1. MnGeAs2 (I-42d): SCAN lattice constant a 5.797 angstrom, length of lattice vector c 11.069 angstrom
2. Ba2BiInS5 (Cmc21): HSE06 lattice constant a 4.172 angstrom, lattice parameter b 18.478 angstrom, length of lattice vector c 12.915 angstrom [expt.: a = 4.253, b = 18.252, c = 12.685 Å (293 K, diffraction, on the paper's own axes)]
3. beta-AgI (P63mc): r2SCAN+rVV10, corrected for spin-orbit coupling ΔHf -0.2 eV/atom [expt.: formation enthalpy = -14.91 kcal/mol (iodargyrite, 298 K)]
4. body-centered cubic Ag3PO4: B3LYP ΔHf -1.2 eV/atom [expt.: formation enthalpy = -988.31 kJ/mol]
5. CdCl2-type CoCl2: HSE06+D3 (remark: D3 may have made this false) ΔHf -1.3 eV/atom [expt.: formation enthalpy = -326 kJ/mol (298 K)]
6. A15 Nb3Ge: vdW-DF2 mean atomic volume 18 Å³/atom [expt.: volume = 17.25 Å³/atom (diffraction)]
7. cubic BaF2 (Fm-3m, no. 225): MS2 lattice constant a 6.186 angstrom [expt.: a = 6.2 Å (cF12)]
8. zinc-blende InAs (F-43m): r²SCAN (remark: without LO-TO splitting) highest-frequency Γ mode without LO–TO splitting 210 1/cm [expt.: highest zone-centre phonon = 217.3 cm⁻¹ (zinc blende, 300 K, Raman)]
9. TiNiSb (F-43m): optB86b-vdW magnetic moment per atom 0.0 Bohr magnetons per atom
10. chalcopyrite InCuSe2 (I-42d, no. 122): rVV10 longitudinal velocity of sound 3.85 km/s, S-wave velocity VS 1.91 km/s, Debye temperature 213 K [expt.: longitudinal speed of sound = 3.77 km/s (diamond-like, literature experiment), transverse speed of sound = 1.982 km/s (polycrystal, 295 K, ultrasonic pulse-echo), Debye temperature = 221.9 K (chalcopyrite)]
11. zinc blende AlP: PBE mean atomic volume 21 Å³/atom
12. antifluorite Be2C: vdW-DF-cx mean atomic volume 7 Å³/atom [expt.: volume = 6.77 Å³/atom (diffraction)]
13. RbAg2SbS4 (P3221), on the r2SCAN+rVV10 structure: B3LYP computed direct band gap 2.11 eV
14. cubic CoO (Fm-3m, no. 225): BLYP (remark: the same as without the splitting, since it is a metal in BLYP) maximum phonon frequency at Γ with the non-analytical term correction 324 1/cm [expt.: zone-centre LO phonon = 542 cm⁻¹ (NaCl structure)]
15. CsCl-type IrZr: revPBE+D3 spin moment of iridium 0.00 μB
16. AlB2-type CrB2: vdW-DF3-opt2 B0 267 GPa [expt.: bulk modulus = 228 GPa]